formula, space group, case, experiment, method, remark, result
tetragonal NiPt2Ta, "I4/mmm, #139", -, -, DFT (r2SCAN), -, total magnetic moment per atom 0.00 μ_B/atom
orthorhombic BaLu2Se4, "Pnma, #62", -, -, r²SCAN+rVV10, -, total magnetic moment per atom 0.00 μ_B/atom
triclinic HgO6V2, "P-1, #2", "scheme: MBD-FI, parts: layers", -, HSE06+MBD-FI (on r²SCAN+rVV10's structures), -, HSE06+MBD-FI exfoliation energy 31.2 meV Å⁻²
rhombohedral C2MgN2Ti3, "R-3m, #166", single copper impurity atom, -, DFT (r2SCAN), -, dissolution energy of copper 2.97 eV; dissolution energy of copper at saturation 3.08 eV; lattice volume change per dissolved copper atom 10.1 Å3; enthalpy of solution at saturation relative to that from the pure element 0.11 eV
alpha-O2Pt, "P-3m1, #164", -, -, r²SCAN+rVV10, -, shear modulus 66 GPa; modulus of elasticity in tension 162 GPa
orthorhombic CdIn2N4Sn, "Pmc2_1, #26", -, -, DFT (r2SCAN), -, ΔEf 0.01 eV per atom
ZnSiN2, P41212, -, -, DFT (r2SCAN), -, volume 10.6 Å³ per atom
hexagonal Hf2KN3, "P6_3/mmc, #194", -, -, DFT (r2SCAN), -, volume 13.8 Å³ per atom
orthorhombic BFe2Mn(110) slab, "Pnma, #62", -, -, RPBE, "on (110), next to Fe and Mn", "activation barrier Ea for dissociating gaseous N2 on the surface, calculated with the RPBE functional 0.31 eV; RPBE energy barrier for N2 dissociation from the molecularly adsorbed state 0.88 eV; transition-state energy ETS for dissociative adsorption of N2 with the RPBE functional 0.31 eV; RPBE energy of N2 fragments coadsorbed on neighboring sites -1.69 eV"
Ta2IrAl3, R-3m, -, -, DFT (r2SCAN), -, ΔEf -0.63 eV per atom
orthorhombic CaN2Ti(001) slab, "Pmmn, #59", -, -, RPBE, -, ΔE_H (RPBE) 0.39 eV
orthorhombic BaCuScTe3(130) slab, "Cmcm, #63", against: TiO2, -, r²SCAN+rVV10, about 0.9 eV more on a face of like energy, ionisation energy I at the semilocal level 3.87 eV; semilocal electron affinity χ = E_vac − EC 3.45 eV
hexagonal N7Si6, "P6/m, #175", -, -, DFT (r2SCAN), -, volume 14.3 Å³ per atom
low-temperature Ni3Sn2(001) slab, -, -, -, DFT (r2SCAN), "on (001), nearest to Ni and Sn", r2SCAN dissociative adsorption energy of H2O (adjacent fragments) -0.66 eV
monoclinic C2CoN2S2, "C2/m, #12", -, "ordered moment = 3.018 μB (for Co, 1.5 K, powder neutron diffraction)", r²SCAN+rVV10, the magnetic order is undecided, max. atomic moment 0.83 μ_B; saturation magnetisation μ_0M_s 0.00 T; min(E_non-FM) − EFM 0.0 meV per magnetic atom
tetragonal Ba4O13Ta6, "I4/mmm, #139", -, -, DFT (r2SCAN), -, volume 14.2 Å³ per atom
monoclinic AlAs6BeLiSi3, "P2_1, #4", -, -, DFT (r2SCAN), -, ρ 3.86 g cm⁻³; energy relative to the most stable decomposition products 22 meV/atom; E_coh 3.68 eV per atom
SmOs2Si2, I4/mmm, (001) surface, -, DFT (r2SCAN), -, work function Φ 2.33 eV
orthorhombic Co3FeMn4(112) slab, "Immm, #71", -, -, DFT (r2SCAN), -, surface energy per unit area 2.51 J/m2
orthorhombic BiCuS2, "Pnma, #62", -, -, DFT (PBEsol), -, total magnetic moment per atom 0.00 μ_B/atom
Na6WN4, P42/nmc, -, -, DFT (r2SCAN), -, volume 14.4 Å³ per atom
orthorhombic Fe4In2Ti5, "Cmmm, #65", -, -, DFT (r2SCAN), -, volume 15.6 Å³ per atom
hexagonal CGeMn2(10-12) slab, "P6_3/mmc, #194", -, -, DFT (r2SCAN), -, surface energy per unit area 1.43 J/m2
rhombohedral K2La2Zn13, "R-3m, #166", -, -, r²SCAN+rVV10, -, ρ 5.77 g cm⁻³; E_coh 2.06 eV per atom; DOS at EF 0.411 per eV per atom
tetragonal AlBiCu16Ge7S32Zn7, "P-42m, #111", -, -, B3LYP, -, volume 20.2 Å³ per atom
rhombohedral Fe3Ga2, "R-3m, #166", -, -, DFT (r2SCAN), -, ρ 8.05 g cm⁻³; E_coh 4.00 eV per atom; DOS at EF 0.605 per eV per atom
monoclinic C19Sc12V8, "P2/m, #10", -, -, DFT (r2SCAN), -, ΔEf -0.64 eV per atom
triclinic MnO14TiV4, "P-1, #2", -, -, r²SCAN+U, -, bulk modulus K 31 GPa
monoclinic ordered Sn0.1Ge0.9, "P2_1, #4", -, -, r²SCAN+rVV10, -, volume 23.6 Å³ per atom
tetragonal Ag3O4Ta, "P4_122, #91", -, -, DFT (r2SCAN), -, ρ 8.39 g cm⁻³; energy relative to the most stable decomposition products 50 meV/atom; E_coh 4.89 eV per atom
wurtzite AsB, -, -, "AsB (cubic, F-43m): Young's modulus = 388 GPa (single crystal); AsB (zincblende, F-43m): shear modulus = 128 GPa (single crystal, averaged)", DFT (r2SCAN), -, shear modulus 139 GPa; modulus of elasticity in tension 314 GPa
TiV2Tc3, Cmmm, -, -, DFT (r2SCAN), -, ρ 8.79 g cm⁻³; energy relative to the most stable decomposition products 0 meV/atom; E_coh 5.96 eV per atom; DOS at EF 0.64 per eV per atom